DFT results

crystal, symmetry, case, functional, remark, result, measured
AuGaTe2, P3m1, +2% biaxial strain in the (0001) plane, r2SCAN+D4, -, density of states within about 0.2 eV of the Fermi level 0.285 states/eV per atom, -
Al5GaP6, "P31m, trigonal", -1.6% (0001) biaxial strain, DFT-PBEsol, -, volume 20.1 Å³/atom, -
FePt2Ni, "P4/mmm, tetragonal", at a pressure of 3 GPa, DFT-r2SCAN, -, density of states within about 0.2 eV of the Fermi level 0.572 states/eV per atom; mean Fermi velocity 4.358 10⁵ m/s; spin polarisation near the Fermi level -53.58 %; largest spin moment on one atom 3.448 μB, -
PbAlS2F, "P4/mmm, tetragonal", "[001], [100] shear strain component = +6.75%", DFT-PBEsol, without LO-TO splitting, highest zone-center phonon 463 cm-1, -
WSnS3Se, P3m1, -, DFT-r2SCAN, doubtful: it includes the strain energy of another functional's geometry, formation energy -0.38 eV/atom, -
AgCu5Cl6, "P3m1, trigonal", -, GFN1-xTB (tight binding), -, electron effective mass 0.51 m_e, -
Sc2SnO5, "Cmcm, orthorhombic", -, DFT-r2SCAN, -, theoretical band gap 4.15 eV, -
L12 ScGa3, -, -, DFT-PBEsol, -, volume 16.6 Å³/atom, volume 17.17 Å³/atom (diffraction)
Ge4S2SeTe, "Pm, monoclinic", -1% (001) biaxial strain, GLLB-SC, -, hole mass (harmonic mean over directions) 0.726 m_e, -
TiHf2O6, "C222, orthorhombic", -, DFT-PBEsol, -, elastic Debye temperature 177.3 K, -
Nb4MnS8, "P63/mmc, hexagonal", -, HSEsol, not the ground state, theoretical band gap 0.00 eV, -
Re2MoO9, "Cmmm, orthorhombic", -, PW91, -, volume 14.9 Å³/atom, -
ordered In0.8Ga0.2P, "Imm2, orthorhombic", [001] axis strained uniaxially by -1.2%, DFT (LDA), -, electron effective mass 0.05 m_e, -
Sc4Y3N7, "Cm, monoclinic", -, DFT-PBE, doubtful: so small a gap may close between the k-points, theoretical band gap 0.09 eV, -
AlPb2NbO6, "Pmm2, orthorhombic", lattice parameters set to ScPb2NbO6 values, DFT (LDA), -, hole mass (harmonic mean over directions) 0.722 m_e, -
vaterite calcium carbonate (Ama2 model), -, +1% (001) biaxial strain, PBE+D3(BJ), -, theoretical smallest direct gap 4.914 eV, -
alpha-vanadium pentoxide, "Pmmn, orthorhombic", +1.5% (100) biaxial strain, DFT-PBE, -, electron effective mass 3.28 m_e, -
Zn2PCl, P3m1, -, MACE-MPA-0+D3(BJ) (machine-learned potential), -, formation energy -0.47 eV/atom, -
Ni2AlGe, "Fm-3m, cubic", -, PET-OMat-S (machine-learned potential), -, bulk modulus 150 GPa, -
NbPt2, "Immm, orthorhombic", -, DFT-PBEsol, -, lowest optical phonon at the zone centre (negative if imaginary) 107.5 cm⁻¹, -
PZT 50/50, "P4mm, tetragonal", -, DFT-PBE, -, volume 14.4 Å³/atom, -
Hf3TaC4, "P4/mmm, tetragonal", -, PET-MAD-S 1.6 (machine-learned potential), -, elastic constant C44 137.3 GPa, -
ideal beta-cristobalite germanium dioxide, "Fd-3m, cubic", -, DFT-PBE, -, theoretical band gap 2.73 eV, "GeO2 (rutile, P42/mnm): band gap 4.68 eV (10 K, optical absorption)"
In2GaAlS6, "R3, rhombohedral", "R3 configuration, 88% heteroatomic pairs", PET-OMAD-S (machine-learned potential), -, volume 19.7 Å³/atom, -